Calculated properties

Pd3CuSn2 [P4/mmm] by HSE12s => computed energy band gap 0.0 eV
tetragonal ZnMoBa2N [P4/mmm] by HSE06 => computed energy band gap 0.0 eV
orthorhombic V5Ge [Cmmm] by mBEEF => computed energy band gap 0.0 eV
CdSnO3 [P21/m], -2.25% uniaxial strain along [010], other dimensions held by r2SCAN => computed energy band gap 1.4 eV; vs experiment: unstrained CdSnO3 (Pnma): band gap 3.0 eV (powder)
monoclinic Nb2MoTaTi2C6 [C2], (001) biaxial strain, ε∥ = -1.5%, ε⊥ = 0 by HSE06 => computed energy band gap 0.0 eV
tetragonal AlP [P4_2/mnm] by HSE06 => computed energy band gap 2.5 eV; vs experiment: AlP (F-43m): band gap 2.45 eV (300 K, indirect)
cubic AuFe4Sc [F-43m] by HISS => computed energy band gap 0.0 eV
orthorhombic VW3CN [Imm2], (010)-plane biaxial strain: +3% by HSE12s => computed energy band gap 0.0 eV